With DFT (r2SCAN), we obtain for pyrochlore scandium disilicate (Fd-3m) a ρ of 4.261 g/cm3, a mean nearest-neighbour (NN) spacing of 1.845 angstrom, a unit-cell edge length a of 9.301 angstrom and an average nearest-neighbor distance at the 6-coordinate Si site of 1.781 angstrom. Experiment gives it a density of 4.28 g/cm³ (pyrochlore) and a = 9.287 Å (powder, X-ray diffraction).

With DFT (r2SCAN), we obtain for Ba4NiSbO8 (Cmmm) a m_e* of 1.51 mₑ.

Calculations on Hf4RuRh (P4/mmm) with PET-OMat-S (machine-learned potential) yield a lowest Γ-point phonon frequency excluding acoustic modes (imaginary reported as negative) of 52.42 cm-1.

With HSEsol, we obtain for Co3Pd (Pmmn) a net magnetic moment μ of 1.6 μB per atom.

With OFR2, we obtain for Rh5Ag3 (Pmm2) a calculated band gap of 0.0 eV.

With HSE12s, we obtain for Pd2AgCu2In (P-6m2) a calculated band gap of 0.0 eV.

Calculations on LuRhIn5 (P4/mmm) with MACE-MPA-0 (machine-learned potential) yield a Hill-averaged shear modulus G_H of 33.83 GPa, an aggregate Young's modulus Y (VRH) of 87.54 GPa, an elastic stiffness coefficient c11 of 118.1 GPa, an elastic stiffness coefficient c12 of 40.26 GPa, an elastic stiffness coefficient c13 of 52.96 GPa and an elastic stiffness coefficient c33 of 108.1 GPa.

Calculations on NbPdSi (Pnma) (-2.4% biaxial strain in the (010) plane) with DFT (r2SCAN) yield a distance from palladium to the furthest atom in its first coordination sphere of 2.463 angstrom and an out-of-plane strain normal to (010) of 2.968 %.

With hybrid DFT (HSE06), we obtain for SnTe2 (P63mc) (-3% biaxial strain in the (0001) plane, other dimensions held) (remark: doubtful) a near-Fermi-level density of states (DOS, window half-width ≈ 0.2 eV) of 0.242 states/eV per atom.

With EV93, we obtain for CuSiS2Se (C2/m) (+2.4% biaxial strain in the (001) plane) a near-Fermi-level density of states (DOS, window half-width ≈ 0.2 eV) of 0.665 states/eV per atom.

With hybrid DFT (HSE06), we obtain for CsTlMnCl4Br2 (I-4m2) a volume per atom of 31 Å³/atom.

With DFT (PBEsol), we obtain for magnesium titanate (MgTiO3) (P4mm) (remark: doubtful) a m_h* (harmonic average over directions) of 1.375 mₑ.